First-principles data

CaCoNi3O8 (calcium cobalt nickel oxide) (R-3m, rhombohedral) was studied in HSE, where its density of states within about 0.4 eV of the Fermi level equals 0.200 states/eV per atom, its spin polarisation near the Fermi level equals 100 % and its largest spin moment on one atom equals 0.450 μB.

In experiments on unstrained SrTiO3 (perovskite, Pm-3m), the smallest direct gap is 3.75 eV (ellipsometry). Within SOGGA11-X, tausonite (SrTiO3) (strained +1.5% in shear between [001] and [110]) is found to have a theoretical smallest direct gap of 5.801 eV and a median energy of the optical transitions of 10.74 eV.

Within rVV10, C6H8Cl6Cu2N4 (P-1, triclinic) (remark: not the ground state; doubtful: the gap is so narrow that the bands may be inverted) is found to have a mean electron effective mass of 2.55 electron masses.

the Y-Lu-Fe-In compound YLuFe2In4 (Amm2, orthorhombic) was studied in r²SCAN, where its formation energy equals -0.22 eV per atom.

Experiment gives unstrained UCoGa5 (P4/mmm) a band gap of 0 eV (a metal, no gap). the U-Co-Ga compound UCoGa5 (P4/mmm, tetragonal) (+0.5% biaxial strain parallel to (001)) was studied in HSE, where its theoretical band gap equals 0.00 eV.

CoPdN3 (cobalt palladium nitride) (R3c, rhombohedral) was studied in GGA-PBEsol, where its theoretical band gap equals 0.00 eV.

BiTlF6 (bismuth thallium fluoride) (Fm-3m, cubic) (uniaxial [001] strain of +1.2%) was studied in r²SCAN, where its volume equals 21.8 Å³ per atom.

Within rVV10, C4H5BrN2O (P-1, triclinic) (under 4 GPa) (remark: without LO-TO splitting) is found to have a highest zone-center phonon frequency of 3497 cm⁻¹.

the Ti-Ta-V compound Ti2Ta3V3 (Immm, orthorhombic) (under 10 GPa) was studied in r²SCAN, where its lattice constant a equals 3.123 Å, its lattice constant b equals 4.359 Å, its lattice constant c equals 17.92 Å, its density equals 10.77 g/cm³, its mean distance to the nearest neighbour equals 2.656 Å and its shortest distance from V to its first shell of neighbours equals 2.638 Å.

Within PET-OMat-S (machine-learned potential), BaBiCuTe2Se (Cmc2_1, orthorhombic) is found to have a formation energy of -0.74 eV per atom.

Within LDA, PbSiGe2 (Pmm2) (+1.5% biaxial strain in the (001) plane, other dimensions held) is found to have a density of states within about 0.2 eV of the Fermi level of 0.142 states/eV per atom.

the Sc-Os-Ni compound Sc2OsNi (P4/mmm, tetragonal) was studied in r²SCAN, where its elastic constant C33 equals 234.7 GPa, its elastic constant C44 equals 58.69 GPa, its Poisson's ratio (Hill average) equals 0.288, its longitudinal speed of sound in a polycrystal equals 5.143 km/s, its transverse speed of sound in a polycrystal equals 2.808 km/s and its elastic Debye temperature equals 369.5 K.